With PET-OMat-S (machine-learned potential), we obtain for InGaPSb in R3m, rhombohedral a mean atomic volume of 28.4 Å^3/atom. With MACE-MPA-0 (machine-learned potential), we obtain for Li2ScBiS4 in C2/m, monoclinic a mean atomic volume of 20.0 Å^3/atom. Calculations on ordered In0.5Al0.5Sb in P-4m2, tetragonal with PBE+D3(BJ) yield a mean atomic volume of 32.1 Å^3/atom. With DFT-PBEsol, we obtain for ordered Si0.5Ge0.5 in P21, monoclinic a mean atomic volume of 23.1 Å^3/atom. With DFT-PBEsol, we obtain for ordered TiSi0.5Ge0.5 in Pmn21, orthorhombic a mean atomic volume of 15.1 Å^3/atom. Calculations on In3Ga3Al2Sb8 in Cm, monoclinic with PET-MAD-S 1.6 (machine-learned potential) yield a mean atomic volume of 31.3 Å^3/atom. Calculations on ZnAl2O4 spinel in Fd-3m with rSCAN yield a mean atomic volume of 9.4 Å^3/atom. In experiments on it, the volume is 9.44 Å³/atom (diffraction). With DFT-PBE, we obtain for SnCSi2O8 in C2 a mean atomic volume of 12.7 Å^3/atom. Calculations on W4Ta3Mo in Pm, monoclinic with DFT-r2SCAN yield a mean atomic volume of 17.0 Å^3/atom. Calculations on Cd4HgTe5 in Imm2 with DFT-PBEsol yield a mean atomic volume of 34.3 Å^3/atom. Calculations on GaBP2 in P3m1, trigonal with DFT-PBEsol yield a mean atomic volume of 15.6 Å^3/atom. With DFT (LDA), we obtain for In2GaP2As in Imm2, orthorhombic a mean atomic volume of 23.8 Å^3/atom. With GFN1-xTB (tight binding), we obtain for InGa3SbP3 in R3m, rhombohedral a mean atomic volume of 24.4 Å^3/atom. With PET-OMAD-S (machine-learned potential), we obtain for ScInAl2N4 in Pm, monoclinic a mean atomic volume of 12.4 Å^3/atom. With rev-vdW-DF2, we obtain for KNaAlGaTe4 in I222, orthorhombic a mean atomic volume of 30.2 Å^3/atom. With PBE+D3(BJ), we obtain for ScSbSeTe2 in R3m, rhombohedral a mean atomic volume of 27.7 Å^3/atom. Calculations on MgCdHgTe3 in C222 with PET-MAD-S 1.6+D3(BJ) (machine-learned potential) yield a mean atomic volume of 34.1 Å^3/atom. With PET-OMAD-S+D3(BJ) (machine-learned potential), we obtain for CsK3SeS5 in Cm, monoclinic a mean atomic volume of 26.0 Å^3/atom. Calculations on BaTaO3 in Pm-3m, cubic with DFT-PBE yield a mean atomic volume of 14.1 Å^3/atom. Calculations on GaAlAsP in Cm, monoclinic with r²SCAN+D4 yield a mean atomic volume of 21.4 Å^3/atom. With PET-OMat-S (machine-learned potential), we obtain for InAl2Sb3 in I-4m2, tetragonal a mean atomic volume of 32.2 Å^3/atom. Calculations on Co2Ta5NbS12 in P321, trigonal with PET-OMat-S (machine-learned potential) yield a mean atomic volume of 16.9 Å^3/atom. Calculations on rock-salt PbTe with DFT-PBE yield a mean atomic volume of 35.4 Å^3/atom. In experiments on it, the volume is 33.60 Å³/atom (diffraction). Calculations on ordered CdTe0.5Se0.5 in P-4m2, tetragonal with PET-OMAD-S (machine-learned potential) yield a mean atomic volume of 31.1 Å^3/atom.